First-principles data

When CdZn3SeTe3 in Amm2 is calculated with DFT (LDA), the electron effective mass is 0.08 m_e.
We ran DFT-PBEsol on Ni5Al3 in Cmmm (-1% (100) biaxial strain) and found that its density of states within about 0.2 eV of the Fermi level is 0.457 states/eV per atom, its energy relative to the unstrained cell is 1.298 meV/atom and its mean in-plane stress, positive in tension is -1.992 GPa.
When NbW2Mo2C5 in P3m1 is calculated with DFT (r2SCAN), the density is 11.16 g/cm³, the mean distance to the nearest neighbour is 2.193 Å, the lattice constant a is 2.935 Å, the lattice constant c is 14.20 Å and the mean distance from the Nb site to its 6 nearest neighbours is 2.271 Å.
When Cd5S3Se2 in I-4m2 (-2% uniaxial strain along [001]) is calculated with DFT-PBEsol, the lowest optical phonon at the zone centre (negative if imaginary) is 35.69 cm⁻¹.
When AgAl2O3Br in Cm is calculated with MGGAC, the electron effective mass is 0.38 m_e.
We ran DFT-PBEsol on Cd7HgSe8 in P3m1 and found that its elastic constant C33 is 81.91 GPa, its elastic constant C44 is 12.65 GPa, its Poisson's ratio (Hill average) is 0.369, its longitudinal speed of sound in a polycrystal is 3.465 km/s, its transverse speed of sound in a polycrystal is 1.577 km/s and its elastic Debye temperature is 173.8 K.
We ran HSE06+D3(BJ) on YTiBr6 in R3 (remark: doubtful) and found that its calculated band gap is 2.5 eV.
We ran TM on Cu2MgSiO4 in C2/m and found that its formation energy is -1.9 eV/atom.
When LiYS2 in P3m1 is calculated with DFT-PBEsol, the hole mass (harmonic mean over directions) is 0.570 m_e, the shear modulus (Hill average) is 14.24 GPa, the Young's modulus (Hill average) is 38.87 GPa, the elastic constant C11 is 102.9 GPa and the elastic constant C12 is 28.55 GPa.
We ran DFT (r2SCAN) on ScPd2Ag in P4/mmm (at the lattice parameters of ScPd2Cu) and found that its mean distance to the nearest neighbour is 2.731 Å and its mean distance from the Ag site to its 12 nearest neighbours is 2.769 Å.
We ran DFT (r2SCAN) on B3P2Sb in P3m1 and found that its formation energy is -0.1 eV/atom.
When MgBeZn4Se6 in P3m1 is calculated with PET-OMat-S (machine-learned potential), the elastic constant C44 is 22.53 GPa, the Poisson's ratio (Hill average) is 0.295, the longitudinal speed of sound in a polycrystal is 4.419 km/s, the transverse speed of sound in a polycrystal is 2.383 km/s and the elastic Debye temperature is 278.0 K.
When NaSbS2 in Pm is calculated with PET-OMat-S (machine-learned potential) (remark: without LO-TO splitting), the highest zone-center phonon is 356 cm-1.
When B7P3As2Sb2 in R3m is calculated with AK13, the electron effective mass is 0.38 m_e.
When ringwoodite (Mg2SiO4) (-2.4% (001) biaxial strain) is calculated with DFT-PBEsol (remark: without LO-TO splitting), the highest zone-center phonon is 839 cm-1. In the lab, unstrained Mg2SiO4 (Fd-3m) shows a highest zone-centre phonon of 834 cm⁻¹ (Raman).
We ran MEAM (force field) on Cu3Au-type PtNi3 ((110) biaxial strain, ε∥ = +2%, ε⊥ = 0) and found that its lowest optical phonon at the zone centre (negative if imaginary) is 148.0 cm⁻¹.
We ran vdW-DF2 on SrZn4Pd in P-6m2 and found that its density of states within about 0.4 eV of the Fermi level is 0.487 states/eV per atom, its highest zone-centre vibration of the computed cell is 158.8 cm⁻¹ and its energy of mixing from SrZn5 and SrPd5 in the P6/mmm structure is -117.8 meV/atom.
When RbKBaSnI6 in R3 is calculated with DFT-PBEsol, the volume is 48 Å³/atom.
We ran PET-OMAD-S+D3(BJ) (machine-learned potential) on RbKBaSrBr6 in R3 and found that its elastic constant C44 is 13.77 GPa, its Poisson's ratio (Hill average) is 0.302, its longitudinal speed of sound in a polycrystal is 2.911 km/s, its transverse speed of sound in a polycrystal is 1.551 km/s and its elastic Debye temperature is 153.1 K.
We ran DFT-PBEsol on Al3P2As in Imm2 and found that its volume is 21 Å³/atom.
We ran DFT (r2SCAN) on pilsenite (Bi4Te3) and found that its calculated band gap is 0.0 eV.
When Ge2SSeTe2 in Pm is calculated with r2SCAN+rVV10, the mean distance from the Ge site to its 6 nearest neighbours is 2.906 Å.
When MoWTe4 in Pmm2 is calculated with hybrid DFT (HSE06) (remark: doubtful: it includes the strain energy of another functional's geometry), the energy of mixing from MoTe2 and WTe2 in the P-6m2 structure is -1.495 meV/atom.
We ran MS0 on Ca3MgAg2 in P4/mmm and found that its density of states within about 0.2 eV of the Fermi level is 0.773 states/eV per atom.
When AlPd3 in Pm-3m is calculated with vdW-DF-cx, the volume is 14 Å³/atom.
We ran hybrid DFT (HSE06) on Na3Sr3Zn3BiAs2 in Imm2 and found that its calculated band gap is 0.5 eV.
When YClI2 in C2/m is calculated with DFT (LDA), the electron effective mass is 0.95 m_e.
We ran PET-OMAD-S (machine-learned potential) on PbLaAuSeTe2 in Cmcm (at the lattice parameters of PbLaAgSeTe2) and found that its lowest optical phonon at the zone centre (negative if imaginary) is 19.54 cm⁻¹.
When Cd3HgS3Se in P3m1 is calculated with DFT (r2SCAN) (remark: doubtful), the mean lattice thermal conductivity at 300 K is 2.332 W/(m K), the lattice thermal conductivity along the c axis at 300 K is 1.449 W/(m K) and the mean lattice thermal conductivity at 300 K with a single isotope of each element is 2.369 W/(m K).
We ran BLYP on NaLuBi2O6 in R3 and found that its formation energy is -1.8 eV/atom.
When Sn2GeSi in P-4m2 is calculated with hybrid DFT (HSE06), the calculated smallest direct gap is 0.595 eV.
We ran DFT (r2SCAN) on Pt2Mo-type MoNi2 in Immm and found that its density of states within about 0.2 eV of the Fermi level is 0.683 states/eV per atom, its mean Fermi velocity is 3.989 10⁵ m/s, its Drude plasma energy (mean over directions) is 5.426 eV and its resistivity times mean free path, ρλ (mean over directions) is 8.248 10⁻¹⁶ Ω m².